{"compound": "tetragonal CsGdS4", "space_group": "P4/nbm", "method": "r2SCAN", "free path beyond which half of the heat is carried at 300 K by the Boltzmann equation in r2SCAN [nm]": 16.0, "share of the heat-carrying phonons' scattering that is by four-phonon collisions at 300 K by the Boltzmann equation in r2SCAN [%]": 12.0}
{"compound": "tetragonal Ga2Te5", "space_group": "I4/m", "system": "(101) surface plane", "method": "r2SCAN+rVV10", "surface energy [J/m²]": 0.43}
{"compound": "tetragonal BaCu2O2", "space_group": "I41/amd", "method": "AMSET without the carriers' screening of phonons (r2SCAN's bands fitted to HSE06's, with spin-orbit coupling)", "share of polar phonons in the pure crystal's scattering of holes at 300 K [%]": 99, "ratio of the best axis's peak power factor with holes at 300 K by AMSET to the worst axis's at that doping": 5.6, "peak power factor with holes at 300 K by AMSET along the best axis [μW/(cm K²)]": 2.5, "conductivity with 10¹⁹ holes per cm³ at 300 K by AMSET [S/cm]": 4, "mobility with 10¹⁹ holes per cm³ at 300 K by AMSET [cm²/(V s)]": 3}
{"compound": "tetragonal Zn4TeSe2S", "space_group": "I-42m", "system": "gap: G0W0", "method": "r2SCAN+rVV10 with the gap of G0W0 from r2SCAN, with independent particles", "highest principal long-wave refractive index": 2.46, "energy of the single oscillator that stands for its dispersion [eV]": 6.2}
{"compound": "LuTiTaO6", "space_group": "P21/c", "method": "HSE06", "calculated band gap [eV]": 5.27}
{"compound": "tetragonal In2SnTe", "space_group": "I-42d", "method": "Boltzmann equation in r2SCAN+rVV10", "share of the lattice thermal conductivity that is tunnelling between modes at 300 K by the Boltzmann equation in r2SCAN [%]": 2.45, "ratio of the best direction's lattice thermal conductivity to the worst's at 300 K by the Boltzmann equation in r2SCAN": 1.12, "lattice thermal conductivity in its worst direction at 300 K by the Boltzmann equation in r2SCAN [W/(m K)]": 3.67, "mean width of the phonons, as a share of their frequency, at 300 K by the Boltzmann equation in r2SCAN [%]": 2.02, "mean lattice thermal conductivity in r2SCAN with dispersion forces at 300 K [W/(m K)]": 3.98}
{"compound": "trigonal InSb2Se3", "space_group": "P-3m1", "method": "HSE06", "net moment [μB per atom]": 0.00}
{"compound": "rhombohedral Co8GaGe7", "space_group": "R3", "method": "r2SCAN", "bulk modulus [GPa]": 164}
{"compound": "hexagonal PtPb", "method": "r2SCAN", "energy of formation [eV per atom]": -0.31, "experimental value": "formation enthalpy -0.3596 eV/atom (high-temperature direct synthesis calorimetry)"}
{"compound": "orthorhombic Sr2CuF6", "space_group": "Cmce", "method": "Boltzmann equation in the hybrid HSE06", "remark": "without scattering by spins", "ratio of the best direction's lattice thermal conductivity to the worst's at 300 K by the Boltzmann equation in HSE06": 1.10, "lattice thermal conductivity in its worst direction at 300 K by the Boltzmann equation in HSE06 [W/(m K)]": 2.43, "mean lattice thermal conductivity in HSE06 at 300 K [W/(m K)]": 2.54}
{"compound": "trigonal Ba3ZnTiWO9", "space_group": "P3m1", "method": "r2SCANh", "net moment [μB per atom]": 0.00}
{"compound": "orthorhombic TmPd2Si", "space_group": "Pnma", "system": "(201) surface plane", "method": "r2SCAN", "work function [eV]": 4.01}
{"compound": "orthorhombic TiNbB2", "space_group": "Amm2", "method": "r2SCAN with the coupling to phonons", "Sommerfeld coefficient γ in r2SCAN [mJ/(mol K²)]": 5.07}
{"compound": "orthorhombic Rb2HfO3", "space_group": "Cmcm", "method": "r2SCAN0", "calculated band gap [eV]": 6.21}
{"compound": "HfMoGe", "space_group": "Pnma", "system": "(210) surface", "method": "r2SCAN+rVV10", "work function [eV]": 4.47}
{"compound": "orthorhombic Y3SbO7", "space_group": "Cmcm", "method": "r2SCAN", "bulk modulus [GPa]": 170}